{"formula": "zirconium hafnium silicide ZrHf3Si4", "sg": "Cmc2_1, no. 36", "xc": "MACE-MPA-0 (machine-learned potential)", "remark": "without LO-TO splitting", "top optical phonon [cm-1]": 370}
{"formula": "tungsten titanium oxide WTiO4", "sg": "Cmmm, no. 65", "case": "+3% uniaxial strain parallel to [010]", "xc": "PBE", "density of states within about 0.2 eV of the Fermi level [states/eV per atom]": 0.623, "energy relative to the unstrained cell [meV/atom]": 10.88, "uniaxial stress, positive in tension [GPa]": 10.46}
{"formula": "tetragonal LaNbO4", "case": "+1.5% biaxial strain parallel to (001)", "observed": "unstrained LaNbO4 (C2/c): volume 13.85 Å³/atom (diffraction)", "xc": "PBE", "volume [Å³/atom]": 14.7}
{"formula": "strontium hafnium titanium oxide Sr2HfTiO6", "sg": "Pmm2, no. 25", "xc": "r2SCAN", "volume [Å³/atom]": 13.0}
{"formula": "gallium lutetium oxide GaLuO3", "sg": "R3c, no. 161", "xc": "AM05", "energy of formation [eV/atom]": -2.69}
{"formula": "VMo3Te2S6", "sg": "Pm", "case": "+1.6% uniaxial strain along [100]", "xc": "r2SCAN+D3(BJ)", "density of states within about 0.4 eV of the Fermi level [states/eV per atom]": 0.352, "energy relative to the unstrained cell [meV/atom]": 2.542, "uniaxial stress, positive in tension [GPa]": 2.570}
{"formula": "S2Se2SnV", "case": "2D sheet", "xc": "rSCAN", "remark": "doubtful", "largest spin moment on one atom [μB]": 1.101}
{"formula": "manganese chloride MnCl2", "sg": "C2/m, no. 12", "xc": "LDA", "volume [Å³/atom]": 20.5}